| Compound | Space group | System | Theory | Remark | Result | expt. |
|---|---|---|---|---|---|---|
| TiCoO2Br2 | - | nanosheet, +2% in-plane uniaxial strain perpendicular to the shortest lattice vector, other dimensions fixed | PBEsol | doubtful | WF 5.77 eV | - |
| calcium disilicide | P4_132 | - | PET-OMat-S (machine-learned potential) | - | mean atomic volume 21.6 Å³/atom | CaSi2 (P-3m1): volume 22.25 Å³/atom (diffraction) |